We ran r2SCAN meta-GGA on CuScS₂ (space group P3m1, trigonal) and found that its volume is 18.1 Å³ per atom. In experiments on it, the volume is 18.40 Å³/atom (diffraction).

We ran HSE06 hybrid DFT on a (210) slab of delta-yttrium pyrosilicate (space group Pnma, orthorhombic) (O termination above O and O, from the bulk band edges) and found that its electron affinity is 1.84 eV.

When a (10-14) slab of GaAl(BO₃)₂ (space group R-3, rhombohedral) (2 O termination above GaAlB₂O₂, from the bulk band edges) is calculated with r2SCAN meta-GGA, the ionization potential is 8.42 eV.

When the V_S defect in W₂Se₃S (space group P-6m2, hexagonal) is calculated with r2SCAN+rVV10 with HSE06 band edges, the unpaired electrons (charge 0) is 0.00 and the unpaired electrons (charge -1) is 1.